LiAgSO<sub>4</sub> (space group I-4) by vdW-DF → volume 15.2 Å³/atom
B3AlNAs3 (space group P3m1) by GFN1-xTB (tight binding) → volume 13.3 Å³/atom
Sr8InN4 (space group R-3m) by PET-OMAD-S (machine-learned potential) → volume 30.7 Å³/atom
Y3Pd2Al (space group P4/mmm) by SG4 → volume 21.6 Å³/atom
InGa<sub>6</sub>P<sub>4</sub>Sb<sub>3</sub> (space group Cm), +1.5% uniaxial strain along [010] by r²SCAN → volume 24.5 Å³/atom
ordered Zn<sub>2</sub>Si<sub>0.5</sub>Ge<sub>0.5</sub>O<sub>4</sub> (space group C2/m) by PBEsol → volume 10.2 Å³/atom
magnesium telluride (space group P4<sub>2</sub>/mnm), +0.5% uniaxial strain along [100] by PBEsol → volume 34.9 Å³/atom; vs lab value: unstrained MgTe (P63mc): volume 32.42 Å³/atom (diffraction)
Mn<sub>5</sub>Ni (space group Amm2) by PBEsol → volume 10.4 Å³/atom
HfMoZr4N6 (space group Pm) by r²SCAN → volume 11.7 Å³/atom
Ga<sub>4</sub>AlInN<sub>6</sub> (space group Cmmm), +0.8% uniaxial strain along [001] by GFN1-xTB (tight binding) → volume 11.4 Å³/atom
Sr4As2ClBr (space group P2/m), P2/m order with 46% unlike pairs by HSE06 → volume 32.6 Å³/atom
Ti2VReS8 (space group Imm2) by r2SCAN+D3(BJ) → volume 18.1 Å³/atom